CdI2-type titanium dichloride
functional: LDA
E_f: -1.75 eV per atom
experimental value: formation enthalpy -1.769 eV/atom (298 K, disproportionation equilibrium)

1T-zirconium disulfide (P3̄m1)
functional: PBEsol, harmonic, on the crystal relaxed again in that
remark: without LO-TO splitting
highest Γ-point phonon frequency: 323 cm^-1
experimental value: highest zone-centre phonon 334 cm⁻¹ (1T trigonal, 300 K, micro-Raman spectroscopy)

alpha-yttrium
functional: LAK
C33: 96.5 GPa
C44: 27.6 GPa
C66: 26.3 GPa
experimental value: C33 76.9 GPa, C44 24.3 GPa (hcp, 300 K), C66 24.7 GPa (hcp, 300 K)

Rb₂AgVS₄ (Fddd)
functional: LAK
volume per atom: 28.9 Å3/atom
experimental value: volume 28.16 Å³/atom (diffraction)

cesium bismuth telluride (CsBi₄Te₆) (C2/m), cell and ions relaxed in r2SCAN+rVV10
functional: HSE06
computed bandgap energy: 0.71 eV
experimental value: band gap 0.1 eV (approximate value)

Gd₃Ga₅O₁₂ garnet
functional: r²SCANh
C33: 294 GPa
C44: 92.0 GPa
C66: 92.0 GPa
experimental value: C44 90.4 GPa (garnet, single crystal, 293 K)

A15 trivanadium silicide (Pm3̄n)
functional: vdW-DF2
C33: 220 GPa
C44: 51.7 GPa
C66: 51.7 GPa
experimental value: C44 77.1 GPa (A15, single crystal, 77 K)

pyrochlore yttrium dititanate (Fd3̄m)
functional: LDA
remark: without LO-TO splitting
highest Γ-point phonon frequency: 792 cm^-1